Calculated properties

HSE06 run on CaMgO4 (P21/c), P-1 order with 67% unlike pairs finished: volume = 11.1 Å^3/atom
PBEsol run on Ga7 N2 P5 (I-4m2), +2.25% uniaxial strain parallel to [001] finished: strain energy per atom = 2.784 meV/atom, applied uniaxial stress (σ > 0 for tension) = 2.375 GPa
HSE12 run on Ta1 Te2 (R-3m) finished: theoretical electronic band gap = 0.00 eV; vs observed: Ta1 Te2 (C2/m): band gap 0 eV (metallic, no gap)
PBEsol run on As1 Ga2 P1 (P4/mmm) finished: formation enthalpy = -0.04 eV per atom